Simulation summary

As measured, VIr3 (Pm-3m) has a volume of 13.83 Å³/atom (diffraction). When Cu3Au-type VIr₃ is calculated with DFT-PBEsol, the average volume per atom is 14 A^3/atom.
As measured, CuGaS2 (I-42d) has a volume of 18.75 Å³/atom (diffraction). When copper gallium disulfide (P3m1, no. 156) is calculated with PET-MAD-S 1.6 (machine-learned potential), the average volume per atom is 19 A^3/atom.